DFT results

## Hg2CdMgSe4 in Pmm2
PET-MAD-S 1.6 (machine-learned potential) results
remark: without LO-TO splitting
highest zone-center phonon frequency: 279 cm-1

## TiO2 in Pca21, on the lattice of HfO2
DFT-HSE06 results
calculated band gap: 3.34 eV
experimental value: unstrained TiO2 (I41/amd): band gap = 3.4 eV

## Zn4MnS5 in P3m1, -1.6% (11-20) biaxial strain
DFT-PBE results
strain normal to the (11-20) plane: 1.468 %

## SbTiO3 in R3m
DFT-r2SCAN results
formation energy: -2.22 eV/atom

## GaTe, sheet, on the lattice of GaSe
DFT-r2SCAN results
calculated smallest direct gap: 2.860 eV

## AlIn5P6 in Cm, uniaxially strained by +1.5% along [001]
r²SCAN+D3(BJ) results
mean electron effective mass: 0.10 m_e

## Hf2ZrC2N in P3m1, +1.2% biaxial strain in the (0001) plane
DFT-PBE results
volume: 12.7 Å³/atom

## In2PAs in P3m1
GFN1-xTB (tight binding) results
volume: 27.3 Å³/atom

## MoW3Se8 in Pmm2, uniaxially strained by -1.5% along [010]
PBE+D3(BJ) results
hole mass (harmonic mean over directions): 0.793 m_e
energy relative to the unstrained cell: 1.098 meV/atom
uniaxial stress, positive in tension: -1.135 GPa

## GeO2 (germania) in P3_121, P = 6 GPa
rigid-ion Morse (force field) results
volume: 13.2 Å³/atom
experimental value: GeO2 (P42/mnm) at ambient pressure: volume = 9.23 Å³/atom (diffraction)

## SbNbAs2Br2 in P-6m2
PET-MAD-S 1.6 (machine-learned potential) results
remark: doubtful: it includes the strain energy of another functional's geometry
formation energy: -0.22 eV/atom

## Hg2O in Pn-3m
DFT-r2SCAN results
volume: 23.3 Å³/atom

## Y3ScRh4 in Im-3m
DFT-PBE results
density of states within about 0.2 eV of the Fermi level: 0.470 states/eV per atom
shear modulus (Hill average): 34.16 GPa
Young's modulus (Hill average): 93.25 GPa
elastic constant C11: 150.9 GPa
elastic constant C12: 97.18 GPa
elastic constant C44: 40.12 GPa

## SnGeSe2 in Pmn2_1
rev-vdW-DF2 results
formation energy: -0.36 eV/atom

## PtSn2ZrSe8 in C2/m, +3% [001]/[010] shear strain
PET-OMat-S (machine-learned potential) results
energy relative to the unstrained cell: 0.967 meV/atom
shear stress: 0.399 GPa

## Sr2HfTiO6 in Amm2
DFT-r2SCAN results
volume: 13.1 Å³/atom

## SnLiS3 in P4mm
DFT-PBEsol results
calculated band gap: 0.00 eV

## hexagonal BaTiS3 in P63/mmc
DFT-PBEsol results
remark: doubtful: it includes the strain energy of another functional's geometry
formation energy: -1.74 eV/atom

## ZnMgCl4 in P-4m2
PET-MAD-S 1.6+D3(BJ) (machine-learned potential) results
bulk modulus: 19 GPa

## ScBN2 in Pmm2
r²SCAN+rVV10 results
density: 3.380 g/cm³
mean distance to the nearest neighbour: 1.612 Å
lattice constant a: 2.767 Å
lattice constant b: 5.186 Å
lattice constant c: 5.737 Å
mean distance from the Sc site to its 3 nearest neighbours: 2.027 Å

## PtPdSi2 in P2_1/m, -1.5% [010] uniaxial strain, lateral dimensions fixed
DFT-PBEsol results
energy relative to the unstrained cell: 2.606 meV/atom
uniaxial stress, positive in tension: -3.632 GPa

## Ag2SO4 (silver sulphate) in Fddd, cell parameters taken from Na2SO4
DFT-PBEsol results
remark: doubtful
hole mass (harmonic mean over directions): 2.052 m_e

## tau-Co21Hf2B6
rVV10 results
density of states within about 0.4 eV of the Fermi level: 1.087 states/eV per atom
spin polarisation near the Fermi level: -42.88 %
largest spin moment on one atom: 1.612 μB

## Mg2CaAs2 in P-3m1
PBE+D4 results
calculated smallest direct gap: 1.531 eV

## Ga4AsSb3 in P-43m
DFT-PBEsol results
shear modulus (Hill average): 32.71 GPa
Young's modulus (Hill average): 81.86 GPa
elastic constant C11: 85.83 GPa
elastic constant C12: 39.40 GPa
elastic constant C44: 41.16 GPa

## Ga2AlP3 in I-4m2, +3% (001) biaxial strain
DFT-PBEsol results
mean electron effective mass: 0.33 m_e

## Pb4C3Ge in Amm2, -2% (010) biaxial strain
DFT-r2SCAN results
longest distance from C to its first shell of neighbours: 2.477 Å
strain normal to the (010) plane: 1.579 %

## GeSSe in P3m1
r²SCAN+rVV10 results
elastic constant C33: 31.14 GPa
elastic constant C44: 9.50 GPa

## GaNbO4 (gallium niobate) in C2/m, -0.75% (010) biaxial strain
DFT-r2SCAN results
calculated band gap: 4.00 eV

## InScN2 in C2/m, -0.8% (001) biaxial strain
DFT-PBEsol results
volume: 11.8 Å³/atom

## smithsonite (ZnCO3) in R-3c, +1% biaxial strain in the (0001) plane
MACE-MPA-0 (machine-learned potential) results
energy relative to the unstrained cell: 1.541 meV/atom
mean in-plane stress, positive in tension: 2.477 GPa

## rock salt aluminum nitride, -4.5% (110) biaxial strain
CHGNet 0.3.0 (machine-learned potential) results
volume: 7.9 Å³/atom
experimental value: unstrained AlN (P63mc): volume = 10.43 Å³/atom (diffraction)